Calculated properties

Compound	Symmetry	System	Method	Remark	Result	lab value
RuTi	-	slab cut parallel to the (110) plane, around 9 Å in thickness	r2SCAN	-	work function 4.64 eV	-
tetragonal zirconium(IV) silicate	#141	(110)-oriented surface, 7.0 Å thick	HSE06@PBE	-	ionization energy 9.06 eV	-
NiAs-type chromium monoantimonide	#194	(10-10)-oriented surface, 10.3 Å thick	PBE	-	work function 4.79 eV	-
zinc-blende GaP	F-43m	(110) surface, 9.6 Å film	CHGNet 0.3.0 (machine-learned potential)	-	surface energy 0.42 J/m2	surface energy 1.9 J/m² (zinc-blende, (110) face)
monoclinic Hf2ZrS6	#12	two-dimensional (2D) nanosheet, 1 layer thick	PBEsol	-	electron affinity 5.28 eV	-
monoclinic BiSbSeTe2	#10	two-dimensional (2D) nanosheet, thickness of 2 layers	rev-vdW-DF2	-	electron affinity 4.75 eV	-
HfPt3S3Te5	-	two-dimensional (2D) nanosheet	WC	-	calculated band gap 0.00 eV	-
NbPt2Al3	Pmc21	-	MACE-MPA-0 (machine-learned potential)	doubtful: it relaxed to a cell whose proportions differ from the given one's by over 8%	formation energy -0.70 eV/atom	-
Cu	Fm-3m	-	PBEsol	-	volume 11.2 Å³/atom	volume 11.81 Å³/atom (diffraction)
perovskite magnesium metagermanate	-	(100)-oriented surface, 10.3 Å thick	LDA	-	electron affinity 4.62 eV	-
trigonal SnSi2Ge3	#156	-	PET-OMat-S (machine-learned potential)	-	bulk modulus 59 GPa	-
tetragonal Ti2ZrCN2	#139	(110)-oriented surface, 6.6 Å thick	r2SCAN	-	surface energy 1.25 J/m2	-
orthorhombic Bi2GeO5	#36	neutral bismuth monovacancy, 32-atom supercell	r2SCAN+rVV10	-	net spin moment of the cell 1 μB; largest spin moment on one atom 0.119 μB	-
rhombohedral TaNb3C4	#166	-	PBEsol	-	lattice constant a 3.144 Å; lattice constant c 30.84 Å; density 9.583 g/cm³; mean distance to the nearest neighbour 2.220 Å; shortest distance between two atoms 2.214 Å	-
C16 Al2Cu	-	(101)-oriented surface, 5.6 Å thick	PBEsol	-	density of states within about 0.2 eV of the Fermi level 0.323 states/eV per atom	-
MgFeF4	-	(100) film, about 10 Å thick ({110} on the underlying tetragonal axes), with Br for the outermost F	PBEsol	-	calculated band gap 0.00 eV	-
orthorhombic ScPb2TaO6	#25	-	PBEsol	-	lattice constant a 4.007 Å; lattice constant b 8.103 Å; lattice constant c 4.172 Å	-
cubic K2Sn2O3	-	-	PBEsol	-	calculated widest gap near the Fermi level 1.068 eV; calculated gap between filled and empty levels 1.068 eV	-
hexagonal MgCo2	#194	(10-10)-oriented surface, 8.2 Å thick	PBEsol	-	work function 3.81 eV	-
Hf3S4Se2	-	Zr substituting for Hf (next to 5 S and 1 Se) in a sheet, 1 in 9	revPBE	-	ionization energy 5.75 eV	-
monoclinic GeSiO4	#9	(010)-oriented surface, 8.9 Å thick	HSE06@PBE	-	electron affinity 5.01 eV	-
tetragonal LaRhSi3	#107	substitutional gallium on the silicon site (5-fold site), sublattice concentration 1/15	PBEsol	-	substitution energy 0.21 eV	-
rhombohedral GeTiO3	#148	two-dimensional (2D) nanosheet, 1 layer thick	HSE06	-	calculated smallest direct gap 3.207 eV	-
ε-FeSi-type nickel monosilicide	-	-	PBEsol	doubtful: it includes the strain energy of another functional's geometry	formation energy -0.48 eV/atom	NiSi (Pnma): formation enthalpy -86.1 kJ/mol (298 K)